Within PBEsol, K3RbMgAs2 in R3m is found to have a V/N of 39.0 Å³ per atom. Within LDA, In<sub>5</sub>AlP<sub>6</sub> in P-4m2, tetragonal is found to have a V/N of 24.0 Å³ per atom. Within LDA, SnNb2GaSb2 in P-4m2 is found to have a V/N of 19.5 Å³ per atom. Zn<sub>6</sub>S<sub>5</sub>Te in P3m1, trigonal was studied in Stillinger-Weber (force field), where its V/N equals 21.5 Å³ per atom. Ca<sub>2</sub>V<sub>2</sub>O<sub>7</sub> in P-1, triclinic (+3% [010] uniaxial strain) was studied in PBEsol, where its V/N equals 13.3 Å³ per atom. CdHgZn<sub>2</sub>S<sub>4</sub> in Cm, monoclinic (under 2 GPa) was studied in LDA, where its V/N equals 20.9 Å³ per atom. Within SevenNet-l3i5 (machine-learned potential), KRb2TeF in P4/mmm is found to have a V/N of 33.4 Å³ per atom. In the lab, V3B4 (Immm) shows a volume of 8.62 Å³/atom (295 K, diffraction). Within r2SCAN, V3B4 in Immm is found to have a V/N of 8.4 Å³ per atom. When AgCd (Pm-3m) is measured, the volume is 18.46 Å³/atom (diffraction). Within AM05, AgCd in P4/mmm is found to have a V/N of 18.2 Å³ per atom. CdSn2Se3 in P-3m1 was studied in MACE-MPA-0 (machine-learned potential), where its V/N equals 26.4 Å³ per atom. CsCo<sub>2</sub>P<sub>2</sub> in I4/mmm, tetragonal (-0.8% [001] uniaxial strain) was studied in HSE06, where its V/N equals 19.1 Å³ per atom. TiMnCoSn in F-43m (+1.5% biaxial strain in the (001) plane) was studied in r2SCAN-L, where its V/N equals 14.1 Å³ per atom.